Calculated properties

A neutral Ga-on-In antisite (Ga$_{In}$) (site 3 of 3) in In$_3$Ga$_2$Al$_3$As$_8$ (Cm, monoclinic) (48-atom cell, μ$_i$ = μ$_i$(pure element)) was studied in r²SCAN+rVV10 (remark: doubtful: it includes the strain energy of another functional's geometry), where its defect formation enthalpy ΔH$_f$ equals -0.2 eV.

Within HSEsol+SOC, lanthanum niobate (P2/c, monoclinic) is found to have a calculated bandgap energy of 4.9 eV. Experiment gives LaNbO4 (monoclinic fergusonite, C2/c) a band gap of 4.35 eV (powder, UV-vis diffuse reflectance).

Pb at the Si position (Pb$_{Si}$) (site 3 of 5) in Sn$_3$Ge$_4$Si$_5$ (Pm, monoclinic) (substituted fraction x = 1/10) was studied in HSE06 (remark: doubtful: it includes the strain energy of another functional's geometry), where its substitution energy E$_{sub}$ equals 0.7 eV.

A neutral Zn-on-La antisite (Zn$_{La}$) in La$_2$Pt$_4$Zn$_3$Al (P$\bar{4}$m2, tetragonal) (30-atom cell, μ$_i$ = μ$_i$(pure element)) was studied in HSE06 (remark: doubtful: it includes the strain energy of another functional's geometry), where its defect formation enthalpy ΔH$_f$ equals 3.0 eV.

P at the O position (P$_{O}$) (site 3 of 4) in La$_3$AlO$_6$ (Cmc2$_1$, orthorhombic) (substituted fraction x = 1/24) was studied in SevenNet-l3i5 (machine-learned potential), where its substitution energy E$_{sub}$ equals 6.0 eV.

Within LDA, TaW$_4$Mo (001) (P2$_1$/m, monoclinic) (t$_{film}$ = 15.5 Å) is found to have a density of states N(E) averaged over approximately E$_F$ ± 0.2 eV of 0.571 states/eV per atom.

PdAu3Sn6 (P21/c) was studied in HSE06 (remark: doubtful: it includes the strain energy of another functional's geometry), where its enthalpy of formation equals -0.2 eV per atom.

The (11-20) surface of Pb2SnSTe2 (P3m1) (11.0 Å film) was studied in r²SCAN+rVV10+SOC, where its VBM depth below vacuum equals 4.6 eV.